Q: What does hybrid DFT (HSE06) give for scandium aluminum gallium nitride (Sc₃Al₂GaN₆) (R3, no. 146)?
A: The computed direct gap Eg,dir is 3.995 eV.

Task: estimate the revTPSS result for rock-salt PbSe (Fm-3m, no. 225) (-1% (001) biaxial strain) (remark: without LO-TO splitting).
Answer: highest Γ-point phonon frequency 71 1/cm
Experiment gives unstrained PbSe (NaCl type, Fm-3m) a zone-centre TO phonon of 44 cm⁻¹ (77 K).

Q: What does r2SCAN+D3(BJ) give for Nb₃MoS₇Se (P3m1, no. 156) (remark: doubtful)?
A: The density of electronic states g(E) within roughly 0.4 eV on either side of the Fermi level is 0.512 states/eV per atom.

Q: What does DFT (LDA) give for HfTiI8 (P2)?
A: The computed direct gap Eg,dir is 0.979 eV.

Task: estimate the WC result for SnCdTeSe (P1, no. 1) (constrained to the SnGeTeSe lattice).
Answer: computed band gap Eg 0.0 eV

Task: estimate the DFT (PBE) result for ordered Sn₀.₅Ge₂Si₀.₅N₄ (C2/m, no. 12).
Answer: cell parameter a 10.24 angstrom, unit cell dimension b 5.899 angstrom, lattice parameter c 5.954 angstrom, mass density 6.193 g/cm^3, avg. NN distance rNN 1.949 angstrom and ∠(a, c) of the conventional cell 125.0 degrees

Task: estimate the MACE-MPA-0 (machine-learned potential) result for palladium nickel silicide (PdNiSi₂) (Pmn2₁, no. 31) (+1% uniaxial strain parallel to [001]).
Answer: atomic volume 14 Å³ per atom

Q: What does PET-OMat-S (machine-learned potential) give for β-BeO (+1% (001) biaxial strain)?
A: The energy difference ΔE with respect to the unstrained lattice is 1.892 meV atom⁻¹ and the average in-plane stress (tensile positive) is 4.119 GPa.

Task: estimate the PBE+D3(BJ) result for niobium selenide (NbSe₂) (R-3m, no. 166) (constrained to the NbS₂ lattice) (remark: without LO-TO splitting).
Answer: highest Γ-point phonon frequency 332 1/cm

Task: estimate the DFT (PBEsol) result for kappa-AlCo3C (Pm-3m).
Answer: mass density 7.193 g/cm^3, avg. NN distance rNN 1.992 angstrom, cell parameter a 3.680 angstrom and ⟨d⟩ from the Al site to its 12 NNs 2.602 angstrom

Task: estimate the DFT (PBE) result for strontium titanium oxide (SrTiO₃) (Amm2, no. 38).
Answer: mass density 4.941 g/cm^3, avg. NN distance rNN 2.062 angstrom, cell parameter a 3.930 angstrom, unit cell dimension b 5.592 angstrom, lattice parameter c 5.612 angstrom and shortest interatomic distance involving Ti 1.885 angstrom
When SrTiO3 (Pm-3m) is measured, the density is 5110 kg/m³, or 5.11 g/cm³ (298 K).

Q: What does PBE+D3(BJ) give for silver indium chloride (AgInCl₄) (C2/m, no. 12) (-1.5% (100) biaxial strain)?
A: The energy difference ΔE with respect to the unstrained lattice is 2.371 meV atom⁻¹ and the average in-plane stress (tensile positive) is -0.927 GPa.

Q: What does DFT (PBE) give for ZrSi3O8 (P-4m2)?
A: The atomic volume is 10 Å³ per atom.

Task: estimate the DFT (PBE) result for wurtzite ZnO (P6₃mc, no. 186) (-1.2% uniaxial strain parallel to [0001]).
Answer: lowest ω_opt(Γ) (< 0 if imaginary) 91.44 1/cm

Q: What does rVV10 give for Zn5Ge3O8 (Cm)?
A: The mass density is 4.766 g/cm^3, the avg. NN distance rNN is 1.950 angstrom, the cell parameter a is 5.664 angstrom, the unit cell dimension b is 5.592 angstrom, the lattice parameter c is 14.87 angstrom and the ∠(a, c) of the conventional cell is 95.51 degrees.

Task: estimate the PBE+D3(BJ) result for BiOCl (Pnma, no. 62).
Answer: computed band gap Eg 3.1 eV
In experiments on BiOCl (P4/nmm), the band gap is 3.22 eV.

Q: What does GFN1-xTB (tight binding) give for TiSi₅N₈ (F-43m, no. 216) (remark: without LO-TO splitting)?
A: The highest Γ-point phonon frequency is 769 1/cm.

Q: What does CHGNet 0.3.0 (machine-learned potential) give for cubic double perovskite MgSr₂TeO₆ (Fm-3m, no. 225)?
A: The atomic volume is 13 Å³ per atom.

Q: What does DFT (PBEsol) give for ruthenium nickel germanide (RuNi₃Ge₄) (Pm, no. 6) (+2.4% uniaxial strain parallel to [001])?
A: The cell parameter a is 5.512 angstrom, the unit cell dimension b is 3.163 angstrom, the lattice parameter c is 6.249 angstrom, the mass density is 8.653 g/cm^3, the avg. NN distance rNN is 2.367 angstrom and the min. Ni–1NN distance is 2.335 angstrom.

Q: What does optB88-vdW give for HfPt₃S₇Se (P3m1, no. 156) (pressurized to 4.5 GPa)?
A: The density of electronic states g(E) within roughly 0.4 eV on either side of the Fermi level is 0.119 states/eV per atom.

Q: What does DFT (PBE) give for Cu2Te (Imm2) (remark: doubtful)?
A: The lattice parameter c is 4.429 angstrom.

Q: What does PET-OMat-S+D3(BJ) (machine-learned potential) give for β-CuCl (-2% uniaxial strain parallel to [1-100]) (remark: without LO-TO splitting)?
A: The highest Γ-point phonon frequency is 278 1/cm.
In experiments on unstrained CuCl (F-43m), the highest zone-centre phonon is 166 cm⁻¹ (4.2 K, inelastic neutron scattering).

Task: estimate the PET-MAD-S 1.6 (machine-learned potential) result for ordered Na₀.₆Li₀.₄F (R-3m, no. 166).
Answer: lowest ω_opt(Γ) (< 0 if imaginary) 83.42 1/cm

Q: What does DFT (PBEsol) give for niobium oxide (Nb₂O₅) (Pmmn, no. 59)?
A: The distance from oxygen to the furthest atom in its first coordination sphere is 2.192 angstrom.

Q: What does DFT (PBEsol) give for NiAs-type TiS (+0.5% uniaxial strain parallel to [0001])?
A: The density of electronic states g(E) within roughly 0.2 eV on either side of the Fermi level is 0.591 states/eV per atom and the ⟨vF⟩ is 2.694 10⁵ m/s.

Task: estimate the DFT (LDA) result for barium tin oxide (BaSnO₃) (Pm-3m, no. 221) (constrained to the BaPbO₃ lattice).
Answer: incompressibility 90 GPa
In experiments on unstrained BaSnO3 (cubic, Pm-3m), the bulk modulus is 145.87 GPa (ceramic, 298 K, about 95% dense, derived from measured E and G).

Task: estimate the DFT (PBE) result for intermetallic PtPdFe₂ (Pmmm, no. 47).
Answer: density of electronic states g(E) within roughly 0.2 eV on either side of the Fermi level 0.678 states/eV per atom, ⟨vF⟩ 4.264 10⁵ m/s, spin polarisation near the Fermi level -50.08 % and maximum local spin moment 2.955 μ_B

Q: What does DFT (LDA) give for ruthenium rhodium nitride (Ru₃RhN) (Pm-3m, no. 221) (remark: doubtful)?
A: The density of electronic states g(E) within roughly 0.2 eV on either side of the Fermi level is 0.956 states/eV per atom.

Q: What does PET-OMat-S (machine-learned potential) give for a 2D form of Nb₂CS₂ (uniaxial Δa/a0 = +3% at fixed transverse dimensions, with a the shortest lattice vector)?
A: The energy difference ΔE with respect to the unstrained lattice is 9.940 meV atom⁻¹ and the uniaxial membrane stress (negative in compression) is 5.522 N/m.

Q: What does DFT (r2SCAN) give for intermetallic La₂MgIn₉ (P-3m1, no. 164) (+3% (0001) biaxial strain)?
A: The lattice strain perpendicular to the (0001) planes is -2.134 %.

Task: estimate the PET-OMat-S (machine-learned potential) result for cadmium copper oxide (CdCuO₂) (P4/mmm, no. 123).
Answer: lowest ω_opt(Γ) (< 0 if imaginary) -62.81 1/cm

Q: What does PW91 give for ordered Na₀.₇₅Li₀.₂₅Br (P-43m, no. 215)?
A: The electron effective mass m* is 0.41 m₀.